Computed values

r2SCAN+SOC gives the (11$\bar{2}$0) surface plane of rhombohedral La2 P1 Te1 [R3m] (17.0 Å slab) a density of states N(E) averaged over approximately E$_{F}$ ± 0.2 eV of 0.564 states/eV per atom.

PBEsol predicts that a neutral Zr-on-Sr antisite in Sr2ZrSnO6 [C2/m] (30-atom cell) has a computed largest energy gap near the Fermi level of 1.985 eV and a computed energy gap between occupied and unoccupied states of 1.402 eV.

r²SCAN predicts that Ag substituting for Pt (site 1 of 2) in Ti3Pt2NiSi3 [P3m1] (1 in 8) has a lattice constant a of 4.082 Å, a lattice parameter c of 10.02 Å, an average distance from the impurity site to the 8 nearest atoms of 2.564 Å and a relative change in mean atomic volume of 0.396 %.

PBEsol+D3(BJ) predicts that a two-dimensional crystal of rhombohedral Cl1 Sb1 Se1 [R$\bar{3}$m] (5 layers thick) has a hole effective mass m$_{h}$* harmonically averaged over directions of 5.478 m_0.

PBEsol predicts that a neutral missing lanthanum atom in cubic Ag5 La1 [F$\bar{4}$3m] (supercell of 24 atoms, under lanthanum-rich conditions) has a ΔE$_{f}$ of 3.37 eV.

r²SCAN predicts that cubic Cu7 Rh1 [Fm$\bar{3}$m] has a density of states N(E) averaged over approximately E$_{F}$ ± 0.4 eV of 0.466 states/eV per atom.

PET-MAD-S 1.6 (machine-learned potential) predicts that rhombohedral Bi1 I1 Pb2 [R$\bar{3}$m] has an atomic volume of 38.3 Å³ per atom.

HSE06 predicts that clausthalite (lead monoselenide) has an atomic volume of 29.4 Å³ per atom. When PbSe (Fm-3m) is measured, the volume is 28.45 Å³/atom (120 K, diffraction).

r²SCAN gives substitutional silicon on the indium site (site 4 of 5) in trigonal Ga1 In5 Se2 Te4 [P3m1] (on 1 of 15 sublattice sites) a lattice constant a of 4.268 Å, a lattice parameter c of 21.05 Å, an average distance from the impurity site to the 6 nearest atoms of 2.955 Å and a relative change in mean atomic volume of -0.718 %.

r2SCAN+rVV10 gives substitutional tantalum on the germanium site in tetragonal FeGe$_{2}$ (iron digermanide) [I4/mcm] (on 1 of 16 sublattice sites) a density of states N(E) averaged over approximately E$_{F}$ ± 0.4 eV of 0.414 states/eV per atom, a near-E$_{F}$ spin polarization of -5.87 %, a cell spin magnetic moment of 12.49 Bohr magnetons and a largest on-site spin moment of 1.984 Bohr magnetons.

PET-OMat-S (machine-learned potential) gives tetragonal In4 Pt1 Sc5 [P4/mmm] an E$_{form}$ of -0.61 eV per atom.

OFR2 gives trigonal Hf1 S1 Se5 Zr2 [P3m1] a computed largest energy gap near the Fermi level of 0.535 eV and a computed energy gap between occupied and unoccupied states of 0.535 eV.

TM gives a neutral missing thallium atom in rhombohedral O3 Sb1 Tl1 [R$\bar{3}$] (30 atoms/cell) a computed largest energy gap near the Fermi level of 2.720 eV and a computed energy gap between occupied and unoccupied states of 0.000 eV.

r2SCAN+D3(BJ)-ATM predicts that a neutral missing platinum atom (4-fold site) in tetragonal Ge4 Pd1 Pt3 Y2 [P$\bar{4}$m2] (30 atoms/cell) has a density of states N(E) averaged over approximately E$_{F}$ ± 0.4 eV of 0.458 states/eV per atom.

LDA (VWN) gives substitutional lead on the aluminum site in rhombohedral Al3 Ni1 Ta2 [R$\bar{3}$m] (on 1 of 12 sublattice sites) a density of states N(E) averaged over approximately E$_{F}$ ± 0.4 eV of 0.510 states/eV per atom.

HSE06 gives the (001) surface plane of cubic MnTiF$_{6}$ (manganese fluorotitanate) [Fm$\bar{3}$m] (11.9 Å slab) a surface energy γ of 0.27 J m-2.